Within DFT-r2SCAN, defect chalcopyrite MnGa2Se4 is found to have a lattice constant a of 5.701 Å and a unit-cell parameter c of 10.85 Å. Experimentally, it has a = 5.677, c = 10.761 Å (defect chalcopyrite).